DFT results

1. AsBa₂OS₅Sc [I4mm]: SCAN (remark: doubtful: it includes the strain energy of another functional's geometry) ΔE_f -1.63 eV atom⁻¹
2. AgN2Te [P-1]: r2SCAN+D3(BJ) ΔE_f 0.07 eV atom⁻¹
3. HfScZr₃ [Cm]: PBEsol ΔE_f 0.03 eV atom⁻¹
4. F₆LaRh [R-3]: PBEsol ΔE_f -2.79 eV atom⁻¹
5. CdHgBe2Te4 [P3m1]: PBEsol ΔE_f -0.21 eV atom⁻¹
6. As₄CsRbV₂ [F-43m]: r²SCAN ΔE_f -0.38 eV atom⁻¹
7. NiPd₂PtV₈ [C2/m]: PET-OMat-S (machine-learned potential) ΔE_f -0.19 eV atom⁻¹
8. BiF₄Na [I4₁/amd]: LDA (remark: doubtful: it includes the strain energy of another functional's geometry) ΔE_f -2.74 eV atom⁻¹
9. NPtTa₃ [Pmmm]: r²SCAN ΔE_f -0.68 eV atom⁻¹
10. Ba2S3 [P-1]: r²SCAN ΔE_f -1.88 eV atom⁻¹
11. BaO₈Sb₂Zr [P-3m1]: SevenNet-l3i5 (machine-learned potential) ΔE_f -2.00 eV atom⁻¹
12. Hf₄Zr [I4/m]: r2SCAN+D3(BJ)+SOC ΔE_f 0.08 eV atom⁻¹
13. Ag₄PdSr [F-43m]: PBEsol ΔE_f -0.16 eV atom⁻¹
14. AlGa₂Ni₃ [P-3m1]: SCAN+rVV10 ΔE_f -0.53 eV atom⁻¹
15. Ge₁₁Si₅ [P3m1]: r²SCAN ΔE_f 0.02 eV atom⁻¹
16. Rb3K3OSe2 [Fmm2]: SevenNet-0 (machine-learned potential) ΔE_f -1.00 eV atom⁻¹
17. AgCl₆Cs₂Ir [Fm-3m]: vdW-DF3-opt2 ΔE_f -1.30 eV atom⁻¹
18. Ga₂MgSr [R3m]: HSE06 (remark: doubtful: it includes the strain energy of another functional's geometry) ΔE_f -0.25 eV atom⁻¹
19. CuV₄Zn [P4/mmm]: LDA (remark: doubtful: it includes the strain energy of another functional's geometry) ΔE_f 0.03 eV atom⁻¹
20. C₃NbTa₂V₃ [P3m1]: PBEsol ΔE_f -0.53 eV atom⁻¹
21. Hf₂S₂Se₄Ti [C2/m]: PET-OMAD-S (machine-learned potential) (remark: doubtful: it includes the strain energy of another functional's geometry) ΔE_f -1.34 eV atom⁻¹
22. D019 Ir₃W [P6₃/mmc]: r2SCAN+rVV10 (remark: doubtful: it includes the strain energy of another functional's geometry) ΔE_f -0.36 eV atom⁻¹
23. Ag₂GeHgSSe₂Te [P1]: r²SCAN ΔE_f -0.22 eV atom⁻¹
24. Ag₅Sn₂ [P4/mmm]: HSE06 (remark: doubtful: it includes the strain energy of another functional's geometry) ΔE_f 0.07 eV atom⁻¹
25. BiCsF₆K₂ [R3]: SevenNet-l3i5 (machine-learned potential) ΔE_f -2.73 eV atom⁻¹
26. B₆NbW₂ [R-3m]: PBEsol ΔE_f -0.37 eV atom⁻¹
27. Ni2PbO4 [Fd-3m]: LDA (remark: doubtful: it includes the strain energy of another functional's geometry) ΔE_f -0.99 eV atom⁻¹
28. Pb3SnTi2O9 [P4mm]: MACE-MPA-0 (machine-learned potential) ΔE_f -2.16 eV atom⁻¹
29. C₉Si [R3m]: HSE06 ΔE_f 0.31 eV atom⁻¹
30. Rh₃Sc [P6₃/mmc]: OFR2 ΔE_f -0.56 eV atom⁻¹ [measured: Rh3Sc (Pm-3m): formation enthalpy = -207 kJ/mol (give or take 0.015, by direct synthesis calorimetry)]
31. Hf2N [P-3m1]: optPBE-vdW ΔE_f -1.32 eV atom⁻¹
32. Mo₂N₄Ru₂TiV₃ [C2]: r²SCAN ΔE_f -0.59 eV atom⁻¹